Ga2PAs (space group C2), C substituting for P (site 3 of 3), 1 in 9 by DFT-PBE → calculated largest energy gap near the Fermi level 0.740 eV, calculated occupied-unoccupied gap 0.000 eV; vs observed: undoped Ga2PAs (alloy, F-43m): band gap = 2.0 eV (300 K)
trigonal TiSiC2 (space group P3m1, No. 156), B on the C site (next to 3 Si and 1 Ti), 6.25% B by DFT-PBEsol (remark: doubtful) → calculated largest energy gap near the Fermi level 0.307 eV
rhombohedral Na2BiSbO6 (space group R3, No. 146) by DFT-PBE → calculated largest energy gap near the Fermi level 1.882 eV, calculated occupied-unoccupied gap 1.516 eV
monoclinic SnGeSiN4 (space group P2_1/m, No. 11) by r2SCAN+rVV10 → calculated largest energy gap near the Fermi level 2.212 eV, calculated occupied-unoccupied gap 2.212 eV
Sn2S3Se (space group Cm), Cl substituting for S (site 5 of 6), 16.7% Cl by r2SCAN+rVV10 → calculated largest energy gap near the Fermi level 0.868 eV, calculated occupied-unoccupied gap 0.000 eV
trigonal InGa3Se3S (space group P3m1, No. 156) by PBE+D3 → calculated largest energy gap near the Fermi level 0.759 eV, calculated occupied-unoccupied gap 0.759 eV
orthorhombic sodium metasilicate (Na2SiO3) (space group Cmc2_1, No. 36) by HSEsol → calculated largest energy gap near the Fermi level 5.585 eV, calculated occupied-unoccupied gap 5.585 eV
alpha-silicon nitride (space group P31c, No. 159), neutral vacant N site (site 4 of 4), 28-atom cell by PBE0 → calculated largest energy gap near the Fermi level 3.464 eV, calculated occupied-unoccupied gap 0.000 eV, net spin magnetic moment per cell 1 μB, largest local spin magnetic moment μ_spin 0.116 μB; vs observed: undoped Si3N4 (P31c): optical gap = 5.6 eV (powder, diffuse reflectance edge)
trigonal zinc silicon nitride (ZnSiN2) (space group P3m1, No. 156), Ga on the Zn site, 1 in 9 by DFT-PBEsol → calculated largest energy gap near the Fermi level 0.770 eV, calculated occupied-unoccupied gap 0.000 eV
cubic perovskite barium zirconate by LAK → calculated largest energy gap near the Fermi level 3.823 eV, calculated occupied-unoccupied gap 3.823 eV; vs observed: band gap = 5.3 eV (cubic perovskite)
GaAlB4N6 (space group P3m1), neutral Al-on-Ga antisite, 48-atom cell by DFT-PBE → calculated largest energy gap near the Fermi level 3.374 eV, calculated occupied-unoccupied gap 3.374 eV
orthorhombic tantalum pentoxide (Ta2O5) (space group Pbam, No. 55) by PBE0@PBE → calculated largest energy gap near the Fermi level 5.542 eV, calculated occupied-unoccupied gap 5.542 eV; vs observed: Ta2O5 (phase not stated): band gap = 3.85 eV (crystalline)
rhombohedral GaAl5N6 (space group R3, No. 146), neutral Ga on the Al site (site 3 of 3), 48-atom cell by HSE06@PBE → calculated largest energy gap near the Fermi level 4.838 eV, calculated occupied-unoccupied gap 4.838 eV
tetragonal InHF2 (space group P4/mmm, No. 123) by DFT-PBE → calculated largest energy gap near the Fermi level 0.970 eV, calculated occupied-unoccupied gap 0.970 eV
orthorhombic potassium stannate (K2SnO3) (space group Pnma, No. 62), neutral vacant O site (next to 1 Sn), 24-atom cell by DFT (LDA) → calculated largest energy gap near the Fermi level 1.794 eV, calculated occupied-unoccupied gap 1.794 eV
orthorhombic hafnium oxide (HfO2) (space group Pca2_1, No. 29), neutral vacant O site (4-fold site), 24-atom cell by SCAN → calculated largest energy gap near the Fermi level 2.466 eV, calculated occupied-unoccupied gap 1.656 eV; vs observed: undoped HfO2 (phase not stated): band gap = 5.65 eV (300 K)
triclinic InGa2Al3As6 (space group P1, No. 1), Cd on the Ga site (site 1 of 2), 1 in 4 by PBE+D3 → calculated largest energy gap near the Fermi level 0.661 eV, calculated occupied-unoccupied gap 0.000 eV
hexagonal Al2GaB3N3P3 (space group P-62m, No. 189) by r2SCAN+D3(BJ) → calculated largest energy gap near the Fermi level 0.334 eV, calculated occupied-unoccupied gap 0.334 eV
rutile titanium dioxide, neutral vacant O site, 48-atom cell by DFT (r2SCAN) (remark: doubtful: the moment doesn't fit the electron count, so bands are partly filled on this k-mesh) → calculated largest energy gap near the Fermi level 2.174 eV, calculated occupied-unoccupied gap 0.000 eV; vs observed: undoped TiO2 (rutile, P42/mnm): band gap = 3.02 eV (indirect)
rhombohedral RbLaS2 (space group R-3m, No. 166), neutral vacant La site, 28-atom cell by DFT (r2SCAN) → calculated largest energy gap near the Fermi level 2.969 eV, calculated occupied-unoccupied gap 0.000 eV; vs observed: RbLaS2 (R-3m): band gap = 3.84 eV (doped, band edge in photoluminescence excitation)
Sr2HfZrO6 (space group I4/m) by DFT-PBEsol → calculated largest energy gap near the Fermi level 3.890 eV, calculated occupied-unoccupied gap 3.890 eV
tetragonal AlGaAs2 (space group I-4m2, No. 119), Ge on the As site (next to 2 Al and 2 Ga), 1 in 16 by DFT-PBE → calculated largest energy gap near the Fermi level 0.581 eV, calculated occupied-unoccupied gap 0.000 eV
rhombohedral CdPtF6 (space group R-3, No. 148) by HSE06@PBE → calculated largest energy gap near the Fermi level 4.093 eV, calculated occupied-unoccupied gap 4.093 eV
Sr2SeS (space group P4/nmm) by PBE+D3 → calculated largest energy gap near the Fermi level 2.227 eV, calculated occupied-unoccupied gap 2.227 eV